crystal & space group & system & functional & remark & result & experimental value \\
\hline
triclinic Bi4V2O11 & P-1 & neutral missing O atom (site 5 of 6), supercell of 34 atoms & optB88-vdW & - & net spin magnetization integrated over the cell 2 μ_B; largest on-site spin moment 1.613 μ_B & - \\
rhombohedral AuCoS2 & R-3m & - & LDA+U & - & calculated energy gap 0.21 eV & - \\
(11-20)-oriented rhombohedral YNi4GaAl2 surface & R-3m & 4.0 Å slab & GGA-PBEsol & - & calculated energy gap 0.00 eV & - \\
okayamalite (Ca2B2SiO7) & - & Cl-for-O substitution (next to 2 B), 1-in-28 replacement & r²SCAN & - & substitution energy E_sub 8.96 eV & - \\
(11-20)-oriented rhombohedral SrAl surface & R-3m & 4.5 Å slab & HSE03 & - & DOS near EF (about ±0.2 eV) 0.992 states/eV per atom & - \\
6H-SiC & P63mc & Mo substituting for Si (site 3 of 3), 1 in 24 & optB88-vdW & doubtful: it includes the strain energy of another functional's geometry & substitution energy E_sub 4.03 eV & - \\
Sr2Pd6Sn & C2/m & - & PET-OMat-S (machine-learned potential) & - & ΔEf -0.58 eV per atom & - \\
SnS & I4/m & (100) surface, 5.5 Å film & HSE & - & calculated energy gap 1.78 eV & bulk SnS (alpha-SnS, orthorhombic Pnma): band gap 1.05 eV \\
orthorhombic La3NbO7 & Cmcm & Ca-for-La substitution (4-fold site), 16.7% Ca doping & r²SCAN+D3(BJ) & - & net spin magnetization integrated over the cell 1 μ_B; largest on-site spin moment 0.140 μ_B & - \\
Ni2HfGe2 & P4/nmm & (100) surface, 7.5 Å film & HSE & - & calculated energy gap 0.00 eV & - \\
(11-20)-oriented rhombohedral Pb2CdSnTe4 surface & R3m & 4.5 Å slab & HISS & - & electron affinity (EA) 3.70 eV & - \\
CrVO4-type aluminum phosphate & - & neutral missing Al atom, supercell of 48 atoms & r²SCAN & - & mean outward NN displacement Δr around the defect 0.208 Å; largest displacement of a host atom 0.298 Å & - \\
(100)-oriented tetragonal YRhAu2 surface & I4/mmm & 4.0 Å slab & DFT-LDA & - & work function Φ 4.00 eV & - \\
(110)-oriented triclinic La3AuS6 surface & P-1 & 14.2 Å slab & PBEsol+D3 & doubtful: the cells may differ in a second way, such as a distortion that only some of them made, so their differences needn't come from the stated change & electron affinity (EA) 4.76 eV & - \\
(001)-oriented tetragonal CaCu4P2 surface & P4_2/mnm & 3.7 Å slab & SOGGA & doubtful: it includes the strain energy of another functional's geometry & surface energy 1.27 J/m2 & - \\
orthorhombic CaTi2N3 & Immm & - & GGA-PBEsol & without LO-TO splitting & maximum zone-center phonon frequency (no LO-TO splitting) 685 cm-1 & - \\
cubic KVCl6 & F-43m & W-for-vanadium substitution, 1-in-4 replacement & HLE17 & - & net spin magnetization integrated over the cell 1 μ_B; largest on-site spin moment 0.552 μ_B & - \\
orthorhombic Fe2Sn3Pb & Fmm2 & - & r²SCAN & doubtful & energy of mixing ΔE_mix (reference states: FeSn2 and FePb2, both in space group I4/mcm) 25.16 meV/atom & - \\
(010)-oriented orthorhombic Ca2PF surface & Pmmn & 6.4 Å slab & SevenNet-l3i5 (machine-learned potential) & - & surface energy 0.74 J/m2 & - \\
rhombohedral Pb2AsI & R3m & Sn-for-As substitution, 1-in-7 replacement & GGA-PBEsol & - & DOS near EF (about ±0.4 eV) 0.152 states/eV per atom & - \\
(10-10)-oriented hexagonal RuIr3 surface & P6_3/mmc & 9.4 Å slab & optB88-vdW & doubtful: it includes the strain energy of another functional's geometry & surface energy 3.05 J/m2 & - \\
Nb2CN & Cmc21 & (110) surface, 8.2 Å film & HSE12s & - & work function Φ 2.82 eV & - \\
(010)-oriented monoclinic Nb2CoSi2 surface & C2/m & 5.5 Å slab & HSE12s & doubtful: it includes the strain energy of another functional's geometry & surface energy 3.05 J/m2 & - \\
Cd2SPo & I-42d & (110) surface, 4.4 Å film & HSE & - & surface energy 0.18 J/m2 & - \\
tetragonal YSc5N6 & P4/mmm & Hf-for-Sc substitution (site 2 of 3), 1-in-20 replacement & MS1 & doubtful: it includes the strain energy of another functional's geometry & substitution energy E_sub -0.42 eV & - \\
(10-10)-oriented trigonal Sc2ZrN3 surface & P-3m1 & 8.3 Å slab & optB88-vdW & - & work function Φ 3.48 eV & - \\
Pt4Cu5 & I4/mmm & (001) surface, 3.8 Å film & GAM & - & calculated energy gap 0.00 eV & - \\
monoclinic ordered Bi2Te1.5Se0.5S & Cm & - & HSE06+D3 & - & mass per unit volume 7.354 g/cc; mean nearest-neighbour (NN) spacing 2.946 Å; lattice parameter a 20.29 Å; b-axis lattice constant 4.200 Å; lattice parameter c 7.270 Å; lattice angle β of the conventional cell 96.95 deg & - \\
(110)-oriented tetragonal RuNi4Ga5 surface & P4/mmm & 4.2 Å slab & GGA-PBEsol & - & work function Φ 4.85 eV & - \\
CrZn7Ir & Imm2 & - & SevenNet-0 (machine-learned potential) & - & ΔEf -0.09 eV per atom & - \\
(111)-oriented cubic Ti3Sb surface & Pm-3m & 7.1 Å slab & LDA (VWN)+SOC & - & calculated energy gap 0.00 eV & bulk Ti3Sb (phase not stated): band gap 0 eV (a metal, no gap) \\
orthorhombic Sr4Cu3NiGe2Si2 & Fmm2 & - & MACE-MPA-0 (machine-learned potential) & - & ΘD (elastic) 266.1 K & - \\